Simulation summary

crystal, space group, system, functional, result, expt.
MAX-phase AlTi₂N, -, -1.2% biaxial strain in the (0001) plane, PBEsol, lattice parameter a 2.929 Å; lattice parameter c 13.63 Å; density 4.482 g/cm3; mean nearest-neighbour distance 2.242 Å; shortest Al–neighbor distance in the first coordination shell 2.812 Å; largest Al–ligand distance in the first coordination shell 2.929 Å, "unstrained AlTi2N (P63/mmc): a = 2.989, c = 13.614 Å (powder), density = 4.3 g/cm³"
MgAl2O4 spinel, Fd-3m, "-3% uniaxial strain along [001], other dimensions held", PET-OMAD-S (machine-learned potential), strain energy 7.120 meV/atom; stress along the uniaxial loading direction (positive for tension) -8.017 GPa, -
CaC₂-I, -, at 10 GPa, RPBE, calculated band gap Eg 0.99 eV, -
CdCN2, R-3m, -, PBEsol, calculated band gap Eg 2.27 eV, -